compound, symmetry, theory, volume [Å³/atom], experiment
calcite-type VBO₃, -, PBEsol, 8.8, volume = 8.64 Å³/atom (diffraction)
AuCl, #225, revPBE, 23.1, -
Zn₃SSe₂, #119, PBEsol, 21.3, -
SnCoCu₂S₄, #121, PBE, 19.7, volume = 19.63 Å³/atom (diffraction)